Computed values

Task: estimate the r²SCAN result for Ba$_2$CuIrN$_2$ (P4$_2$/mnm, No. 136).
Answer: V/N 20 A^3/atom

Task: estimate the HSE06 result for Ba$_2$CuBi (Fm$\bar{3}$m, No. 225).
Answer: V/N 37 A^3/atom

Q: What does r2SCAN+rVV10 give for Ra$_2$P$_2$Se$_6$ (P2$_1$/c, No. 14)?
A: The V/N is 30 A^3/atom.

Task: estimate the r²SCAN result for TiBeC (P6$_3$/mmc, No. 194).
Answer: V/N 9 A^3/atom

Q: What does r²SCAN give for ScGaS$_3$ (Pmn2$_1$, No. 31)?
A: The V/N is 22 A^3/atom.

Q: What does r²SCAN give for CuZr$_3$Te$_6$ (P31m, No. 157)?
A: The V/N is 29 A^3/atom.

Task: estimate the r²SCAN result for Li$_3$Ga$_2$ (R$\bar{3}$m, No. 166).
Answer: V/N 15 A^3/atom
In the lab, Li3Ga2 (R-3m) shows a volume of 15.30 Å³/atom (diffraction).

Q: What does r2SCAN+D4 give for vanadium(III) oxyhydroxide (Pc, No. 7)?
A: The V/N is 8 A^3/atom.

Q: What does r²SCAN give for diruthenium phosphide (Pnma, No. 62)?
A: The V/N is 13 A^3/atom.
When Ru2P (Pnma) is measured, the volume is 13.09 Å³/atom (diffraction).

Task: estimate the r2SCAN+rVV10 result for germanium monotelluride (Cmc2$_1$, No. 36).
Answer: V/N 28 A^3/atom
Experiment gives GeTe (Fm-3m) a volume of 27.16 Å³/atom (diffraction).

Task: estimate the r²SCAN result for CsGaH$_4$ (R3m, No. 160).
Answer: V/N 20 A^3/atom

Task: estimate the r2SCAN+rVV10 result for fcc gallium.
Answer: V/N 18 A^3/atom
When Ga (Cmcm) is measured, the volume is 18.63 Å³/atom (220 K, diffraction).